Computed values

Q: What does MACE-MPA-0 (machine-learned potential) give for the (001) facet of titania in Pnma (9.0 Å thick) (remark: doubtful)?
A: The surface energy σ is 0.8 J m-2.
Measurements on TiO2 (rutile, P42/mnm) find a mean surface energy of 2.2 J/m² (anhydrous surface).

Q: What does HSEsol give for As1 In2 P1 in P3m1?
A: The calculated largest gap near E<sub>F</sub> is 0.936 eV and the calculated energy of the lowest unoccupied state relative to the highest occupied state is 0.936 eV.

Task: estimate the PBEsol+D3(BJ) result for a neutral Si vacancy in Ge1 O4 Si1 in P-42<sub>1</sub>m (24-atom supercell, elemental reference states) (remark: doubtful: it includes the strain energy of another functional's geometry).
Answer: E<sub>f</sub> 14.8 eV

Q: What does DFT-PBE give for nickel diantimonide in Pnnm?
A: The lattice parameter along the a axis is 5.234 Å, the unit cell dimension b is 6.365 Å, the lattice parameter c is 3.888 Å, the ρ<sub>calc</sub> is 7.748 g/cm³, the average distance from each atom to its closest neighbor is 2.555 Å and the min. internuclear distance is 2.555 Å.
When it is measured, a = 5.182, b = 6.317, c = 3.84 Å (diffraction, on the paper's own axes) and the density is 7.984 g/cm³ (marcasite, 298 K).

Task: estimate the DFT (LDA) result for Ge1 S2 Sb2 Te2 in R3m.
Answer: volume 25 Å³/atom

Task: estimate the DFT-PBE result for the (001) surface of ZnWO4 in P2/c (5.0 Å film).
Answer: surface energy σ 0.5 J m-2

Q: What does DFT-PBE give for Al3 As1 Bi3 In3 P2 in Cm?
A: The polycrystalline shear wave velocity is 2.080 km s⁻¹ and the Debye temperature (elastic) is 221.6 K.

Task: estimate the DFT-PBEsol result for Ge2 Ni1 Zn1 Zr2 in Immm.
Answer: DOS near E<sub>F</sub> (about ±0.2 eV) 0.409 states/eV per atom

Q: What does r2SCAN+D3(BJ) give for Ag2 As2 Cd1 Hg1 S6 in P1 (remark: doubtful: it includes the strain energy of another functional's geometry)?
A: The ΔE<sub>mix</sub> vs. Cc AgHgAsS<sub>3</sub> and Cc AgCdAsS<sub>3</sub> is 0.457 meV per atom.

Task: estimate the HSE06+D3(BJ) result for rhombohedral BiI3 in R-3.
Answer: calculated band-gap energy 3.0 eV
Measurements on BiI3 (R-3) find a band gap of 1.73 eV (hexagonal, 298 K).

Task: estimate the DFT (LDA) result for a 2D sheet of antimony triselenide in Pnma (4 layers thick).
Answer: calculated smallest direct gap 0.756 eV
In the lab, bulk Sb2Se3 (Pnma) shows a smallest direct gap of 1.22 eV.

Task: estimate the PBE0@PBE result for a 2D sheet of B2 C1 S1.
Answer: calculated band-gap energy 3.1 eV